First-principles data

r²SCAN run on MgSc₅Si (P2/m) finished: V/N = 22.8 A^3/atom
r²SCAN run on CuYBaO₃ (Cmce) finished: ρ = 5.61 g/cm^3, decomposition energy (negative if stable) = 35 meV per atom, cohesive energy per atom = 5.77 eV/atom
r2SCAN+rVV10 run on MoCrGaTe₄ (R3m) (remark: the magnetic order is undecided) finished: net magnetic moment μ = 0.45 μB/atom
HSE run on SnPbTl₈Te₆ (I4/m) finished: calculated min. direct gap = 0.31 eV
r²SCAN run on Fe₂MnGe₂ (Pmma) finished: net magnetic moment μ = 0.00 μB/atom
r²SCAN run on AlPO₄(100) surface (I4₁) finished: γ_surf = 0.16 J m-2
r2SCAN+rVV10 run on Be₂Si (Fm3̄m) finished: ρ = 2.08 g/cm^3, cohesive energy per atom = 3.95 eV/atom, total density of states (TDOS) at E_F = 0.123 per eV per atom
r2SCAN+rVV10 run on NbFe₂Sb (P3m1) finished: formation enthalpy = -0.13 eV/atom
r²SCAN run on Li4Cu5AuAs2Cl2 (I4/mmm) finished: net magnetic moment μ = 0.00 μB/atom
r2SCAN linear response, Monte Carlo run on Ni₈Fe₄Th (I4/mmm), transition: Curie finished: Curie temperature from linear-response exchange parameters = 1284 K
r²SCAN run on HgPt (C2/m) finished: V/N = 19.6 A^3/atom; vs lab value: HgPt (P4/mmm): volume 16.88 Å³/atom (diffraction)
r2SCAN+U run on CuLuO₃(010) surface (P2₁2₁2₁) finished: γ_surf = 0.99 J m-2
r²SCAN run on CoBa₂N (I4/mcm) finished: ρ = 5.07 g/cm^3, decomposition energy (negative if stable) = 25 meV per atom, cohesive energy per atom = 3.81 eV/atom, total density of states (TDOS) at E_F = 0.82 per eV per atom
r2SCAN+U run on Fe₃Ba₂NaO₇ (P4̄2₁m) finished: compression modulus = 91 GPa
r2SCAN+rVV10 run on ZrScAg₃Te₅ (C222₁) finished: V/N = 26.1 A^3/atom
r²SCAN run on Zn₂SiO₄(110) surface (P4₁22) finished: γ_surf = 1.16 J m-2